Simulation summary

Compound  Symmetry  Case  Method  Remark  Result  observed
CoPbH₃  Cmcm, #63  ε_biax = -1.2% in the (010) plane  rVV10  -  D(E) averaged from about 0.2 eV below to about 0.2 eV above E_F 0.467 states/eV per atom; strain energy 1.484 meV/atom; mean in-plane normal stress in the tension-positive convention -1.685 GPa  -
Ru₃SnC  Pm-3m, #221  -  optB86b-vdW  -  E_f 0.04 eV atom⁻¹  -
wurtzite gallium monophosphide  P6₃mc, #186  uniaxially strained by +1.5% along [1-100], zero transverse strain  HSE06@PBE  -  theoretical minimum vertical band gap 1.982 eV  GaP (P63mc): band gap = 2.19 eV (nanostructure, film, 10 K, photoluminescence excitation)
wurtzite aluminium antimonide  -  -  LDA  -  Θ_D (elastic) 291.9 K  AlSb (zincblende, F-43m): Debye temperature = 292 K (300 K)
3R-niobium(IV) sulfide  R3m, #160  -  r2SCAN+rVV10  -  D(E) averaged from about 0.2 eV below to about 0.2 eV above E_F 0.871 states/eV per atom; Fermi-surface average of v_F 2.296 10⁵ m/s  -
Al2PSb  R3m  -  r2SCAN+D3(BJ)  -  theoretical minimum vertical band gap 0.842 eV  -
diantimony trisulfide (Sb₂S₃)  Pnma, #62  -  PBE+D3(BJ)  -  lowest optical-branch frequency at the BZ center (negative for an imaginary mode) 26.05 1/cm  -
CdZnO₂  P3m1, #156  -  PBEsol0  -  theoretical band gap 2.07 eV  -
Cs₃GaP₂  C2/c, #15  -  PET-OMat-S (machine-learned potential)  -  E_f -0.40 eV atom⁻¹  -
La₂YLuO₆  Cm, #8  -  HSE06@PBE  -  theoretical band gap 5.96 eV  -
Nb2Ru3Co3  P-4m2  -  PET-OMat-S (machine-learned potential)  -  lowest optical-branch frequency at the BZ center (negative for an imaginary mode) 131.0 1/cm  -
TiSn₂Se₆  C2/m, #12  -  PBE+D3(BJ)  -  a 13.41 Å; unit-cell parameter b 3.733 Å; cell length c 8.766 Å; density ρ 5.854 g/cm^3; average nearest-neighbour interatomic distance 2.638 Å; conventional unit-cell parameter β 101.1 deg  -
TaW₂MoTe₈  Pmm2, #25  -  LDA  doubtful: it includes the strain energy of another functional's geometry  E_f -0.20 eV atom⁻¹  -
SnGeS₂  R-3m, #166  -  HSE06  doubtful: the step to a band edge, which was taken from another method's bands, may not hold here  theoretical band gap 0.00 eV  -
Sn₂NF₄I  Pmmm, #47  -  PET-MAD-S 1.6 (machine-learned potential)  -  bulk modulus K 63 GPa  -
PdMnSbBi  P3m1, #156  ε_biax = +0.75% in the (0001) plane  PBEsol  -  (0001) out-of-plane strain -0.839 %  -